Calculations on the yttrium nickel rhodium antimonide Y3Ni2RhSb3 [Imm2] (pH: 1) with a Pourbaix diagram (r2SCAN, with tabulated energies of ions and oxides) yield a thermodynamic driving force for aqueous decomposition at pH 1 and a potential of 0.4 V of 2.47 eV per atom, a fraction of non-O, non-H atoms dissolved or released as gas at pH 1 and 0.4 V of 78 % and a Pilling–Bedworth ratio for the O-containing solids formed at pH 1 and 0.4 V of 0.0.
With r²SCAN, we obtain for Ni18Ge7Si2 [R3m] an E_form of -0.32 eV per atom.
With r²SCAN, we obtain for intermetallic ThW2 [Fd-3m] a calculated density of 15.84 g/cc, a formation energy with respect to competing phases of 235 meV atom⁻¹, an energy of cohesion of 7.06 eV per atom and a density of states at the Fermi energy of 0.75 per eV per atom.
Calculations on intermetallic Sr3NiCu2 [Cmcm] with r²SCAN yield a bulk modulus K of 25 GPa.
Calculations on TlCd15Be4S20 [P1] with r2SCANh yield a calculated density of 4.67 g/cc.
Calculations on Ba4Hf2C2O7 [P4/nmm] with r²SCAN yield a shear modulus μ of 39 GPa and a Young's modulus of 101 GPa.
Calculations on a dilute Ti impurity in AlB2-type zirconium diboride with r²SCAN yield an E_sol(Ti_Zr) of -2.90 eV, a solution energy of Ti on the Zr site at saturation of 0.44 eV, a change in supercell volume on replacing one zirconium atom with titanium of -4.6 Å3 and a binding energy between a vacancy and substitutional titanium on the zirconium site of 0.06 eV.
With r2SCANh, we obtain for AgInSeS [I212121] a calculated band-gap energy of 1.25 eV.